DFT results

Within DFT (r2SCAN), ordered CaSe₀.₅Te₀.₅ (P-6m2) is found to have a K0 of 35 GPa.
delafossite CuTaN2 (R-3m) (on the lattice of NaTaN2) was studied in DFT (PBEsol), where its calculated direct gap Eg,dir equals 0.865 eV.
hafnium titanium nitride (Hf₂TiN₂) (R-3m) (+1.12% shear strain between [0001] and [1-100]) was studied in DFT (PBEsol), where its lowest zone-center optical phonon frequency (negative if imaginary) equals 78.21 cm⁻¹.
Within DFT (r2SCAN), ScPdCu (I4mm) is found to have an in-plane ρλ product of 11.88 10⁻¹⁶ Ω m² and a bulk resistivity × MFP, c direction of 10.58 10⁻¹⁶ Ω m².
ordered Zn₀.₅Cd₀.₅Te (P-4m2) (4 + 4 superlattice) was studied in PET-OMat-S (machine-learned potential), where its volume equals 32.8 Å^3/atom.
Within SevenNet-0 (machine-learned potential), Li4TiSnO6 (C2/m) is found to have a K0 of 109 GPa.
Within hybrid DFT (HSE06), ordered MgSe₀.₄Te₀.₆ (I-4m2) is found to have a calculated direct gap Eg,dir of 3.043 eV.
silver cadmium selenide (Ag₂CdSe₄) (I4₁/a) was studied in DFT (PBEsol), where its stiffness matrix element C33 equals 100.2 GPa, its stiffness matrix element C44 equals 11.83 GPa, its Poisson's ratio νH in the Hill approximation equals 0.399, its polycrystalline longitudinal sound velocity equals 3.243 km/s, its polycrystalline transverse sound velocity equals 1.328 km/s and its θD from elastic constants equals 159.3 K.
strontium iridium aluminum silicide (Sr₂Ir₂AlSi) (P4mm) (-3% biaxial strain in the (001) plane) was studied in DFT-LDA, where its near-Fermi-level density of states (DOS, window half-width ≈ 0.2 eV) equals 0.609 states/eV per atom, its strain energy equals 25.08 meV atom⁻¹ and its direction-averaged in-plane stress σip (positive for tension) equals -5.804 GPa.
Within SevenNet-l3i5 (machine-learned potential), Au3Hg2In3Te8 (P-4) is found to have a heat of formation of -0.24 eV atom⁻¹.
Within PET-OMat-S (machine-learned potential), cadmium mercury beryllium sulfide (Cd₂HgBeS₄) (Pmm2) is found to have a lowest zone-center optical phonon frequency (negative if imaginary) of 32.03 cm⁻¹.
SrCaNI (P-3m1) was studied in MACE-MPA-0+D3(BJ) (machine-learned potential), where its K0 equals 54 GPa.
Within DFT (PBEsol), Tl₂PdCl₃Br (Amm2) (+1.6% uniaxial strain along [001], other dimensions held) is found to have a low-frequency dielectric constant of 13.3.
TaVSiC₃ (P3m1) was studied in hybrid DFT (HSE06) (remark: without LO-TO splitting), where its highest Γ-point phonon frequency equals 783 cm⁻¹.
Within DFT (r2SCAN), niobium oxide (NbO) (P4/nmm) is found to have a volume of 11.6 Å^3/atom. Experiment gives NbO (Pm-3m) a volume of 12.44 Å³/atom (diffraction).
L12 TiAl₃ (Pm-3m) (+1% biaxial strain in the (001) plane, other dimensions held) was studied in DFT (r2SCAN), where its lowest zone-center optical phonon frequency (negative if imaginary) equals 260.5 cm⁻¹.